Calculated properties

| Compound | Space group | System | experiment | Functional | Remark | Result |
|---|---|---|---|---|---|---|
| KAu₂Br₃ | Cmcm | - | - | DFT-PBE | - | enthalpy of formation -0.65 eV atom⁻¹ |
| GaAl₂P₂Sb | Imm2 | - | - | HSE06@PBE | - | theoretical band gap E_g 1.47 eV |
| Pb₃ZrTi₂O₉ | P4mm | - | - | SevenNet-l3i5 (machine-learned potential) | doubtful: it relaxed to a cell whose proportions differ from the given one's by over 8% | volume 14.5 Å3/atom |
| TaNiAl2 | I-4m2 | -4.5% uniaxial strain along [001], other dimensions held | - | DFT-PBE | - | electronic DOS in a window of about ±0.2 eV centered on the Fermi energy 0.749 states/eV per atom; average Fermi velocity 3.162 10⁵ m/s; E(ε) − E(0) 20.69 meV per atom; stress along the uniaxial loading direction (positive for tension) -10.06 GPa |
| Mn₃GaN | Pm3̄m | (111)-layered antiferromagnetic order | Mn3GaN (cubic, Pm-3m): ordered moment 2.34 μB (for Mn, 4.2 K) | DFT-PBE | - | electronic DOS in a window of about ±0.4 eV centered on the Fermi energy 0.751 states/eV per atom; highest spin moment of any atom 1.712 μB; energy difference ΔE with respect to the ferromagnetically initialised state -30.52 meV per Mn atom |
| Al₂NP | P4̄m2 | - | - | DFT-PBEsol | - | theoretical density 2.783 g/cc; average distance from each atom to its closest neighbor 2.058 Å; a 3.477 Å; unit-cell parameter c 4.883 Å; average distance from the Al site to its 4 nearest neighbors 2.136 Å |
| HfWO5 | Pmn21 | -2.4% uniaxial strain along [100] | - | PET-OMat-S (machine-learned potential) | - | volume 14.4 Å3/atom |
| SiSn | I212121 | - | - | DFT-r2SCAN | - | volume 26.8 Å3/atom |
| Ta₅B₆ | Cmmm | - | volume 10.61 Å³/atom (diffraction) | SevenNet-0 (machine-learned potential) | - | volume 10.8 Å3/atom |
| ordered In₀.₅Ga₀.₅Sb | P3m1 | - | - | DFT (LDA) | - | volume 31.0 Å3/atom |
| YNbO4 | P2/c | -1% biaxial strain in the (010) plane | - | DFT-PBEsol | - | lowest optical-branch frequency at the BZ center (negative for an imaginary mode) 144.2 cm^-1; one-third of the trace of the high-frequency dielectric tensor 4.992; direction-averaged n(0) 2.234 |
| MnTe | P63/mmc | at 6 GPa | - | DFT-r2SCAN | doubtful | electronic DOS in a window of about ±0.2 eV centered on the Fermi energy 0.239 states/eV per atom |
| ScBiMn₂O₆ | R3 | - | - | rSCAN | - | net spin moment 0.80 μ_B/atom |
| ordered Hf₀.₅Ti₀.₅O₂ | Cm | +3% isotropic strain within the (010) plane | - | DFT-r2SCAN | doubtful | CBM effective mass 5.05 m_e |
| wolframite-type ScTaO₄ | P2/c | - | - | vdW-DF-C09 | - | theoretical band gap E_g 4.07 eV |
| hexagonal CdTe | - | -3% (0001) biaxial strain, out-of-plane dimension fixed | unstrained CdTe (zincblende, F-43m): hole mass 0.66 m_e | DFT (LDA) | - | harmonic average of the effective mass of holes over crystal directions 0.179 m_e; E(ε) − E(0) 20.98 meV per atom; average in-plane stress (tensile positive) -3.587 GPa |